NiSn4 (I4/mmm) (-2.4% biaxial strain in the (001) plane) was studied in MACE-MPA-0 (machine-learned potential) (remark: without LO-TO splitting), where its highest zone-center phonon frequency equals 181 cm-1.

Within GGA-PBEsol, GeNbSc (P4/nmm) (remark: without LO-TO splitting) is found to have a highest zone-center phonon frequency of 273 cm-1.

Zr2WGe2Si4 (C222) was studied in PET-MAD-S 1.6 (machine-learned potential) (remark: without LO-TO splitting), where its highest zone-center phonon frequency equals 344 cm-1.

alpha-B (at 7.5 GPa) was studied in GGA-PBEsol (remark: without LO-TO splitting), where its highest zone-center phonon frequency equals 1224 cm-1.

Mg2CoZn2Hg (C2/m) (on the lattice of Mg2CoZn2Cu) was studied in GGA-PBEsol (remark: without LO-TO splitting), where its highest zone-center phonon frequency equals 366 cm-1.

ordered AlTe0.75Se0.25At (P1) (at 1 GPa) was studied in HSE06+D3 (remark: without LO-TO splitting), where its highest zone-center phonon frequency equals 402 cm-1.

Within r²SCAN, K4TeSe (P4/mmm) (on the lattice of Rb4TeSe) (remark: without LO-TO splitting) is found to have a highest zone-center phonon frequency of 128 cm-1.

Within BLYP+D3, alpha-O (at 3 GPa) (remark: without LO-TO splitting) is found to have a highest zone-center phonon frequency of 1485 cm-1.

tetragonal YC2 (I4/mmm) (-1% biaxial strain in the (001) plane) was studied in PET-OMat-S (machine-learned potential) (remark: without LO-TO splitting), where its highest zone-center phonon frequency equals 1635 cm-1.

HfMo3S6Te2 (P3m1) was studied in r2SCAN+D3(BJ) (remark: without LO-TO splitting), where its highest zone-center phonon frequency equals 437 cm-1.

Ca6S2Se3 (C2/m) was studied in GGA-PBEsol (remark: without LO-TO splitting), where its highest zone-center phonon frequency equals 249 cm-1.

In4Al3P6Sb (Cm) was studied in r²SCAN (remark: without LO-TO splitting), where its highest zone-center phonon frequency equals 430 cm-1.

In the lab, CO2 (alpha-CO2 (cubic), Pa-3) shows a highest zone-centre phonon of 2344 cm⁻¹ (film, 65 K, infrared transmission spectroscopy). Within SevenNet-0+D3(BJ) (machine-learned potential), CO2 (P42/mnm) (at 4 GPa) (remark: without LO-TO splitting) is found to have a highest zone-center phonon frequency of 2331 cm-1.

Within PET-MAD-S 1.6 (machine-learned potential), AlLuO6W (P312) (remark: without LO-TO splitting) is found to have a highest zone-center phonon frequency of 806 cm-1.

Within rVV10, ordered ZrS1.5Te0.5 (P3m1) (-1% biaxial strain in the (0001) plane) (remark: without LO-TO splitting) is found to have a highest zone-center phonon frequency of 322 cm-1.

AuBa2O3 (Immm) was studied in r²SCAN (remark: without LO-TO splitting), where its highest zone-center phonon frequency equals 498 cm-1.

Within BEEF-vdW, AgGa2Zr (P4/mmm) (remark: without LO-TO splitting) is found to have a highest zone-center phonon frequency of 211 cm-1.

AgAlHg2SSe3 (Cm) was studied in GGA-PBEsol (remark: without LO-TO splitting), where its highest zone-center phonon frequency equals 397 cm-1.

Within r²SCAN, Ge4TaV (C2/m) (at 20 GPa) (remark: without LO-TO splitting) is found to have a highest zone-center phonon frequency of 306 cm-1.

Al5PAs4 (I-4) was studied in r²SCAN (remark: without LO-TO splitting), where its highest zone-center phonon frequency equals 410 cm-1.

Within PET-OMAD-S (machine-learned potential), γ-TiAl (P4/mmm) (+3.6% shear strain between [001] and [110]) (remark: without LO-TO splitting) is found to have a highest zone-center phonon frequency of 318 cm-1.

Ca3Nb2O8 (C2/m) was studied in r²SCAN (remark: without LO-TO splitting), where its highest zone-center phonon frequency equals 887 cm-1.

In2Al5As4P3 (R3m) (-0.5% biaxial strain in the (0001) plane) was studied in r²SCAN (remark: without LO-TO splitting), where its highest zone-center phonon frequency equals 451 cm-1.

Pt3Se10SnZr (P3m1) (at 6 GPa) was studied in rVV10 (remark: without LO-TO splitting), where its highest zone-center phonon frequency equals 254 cm-1.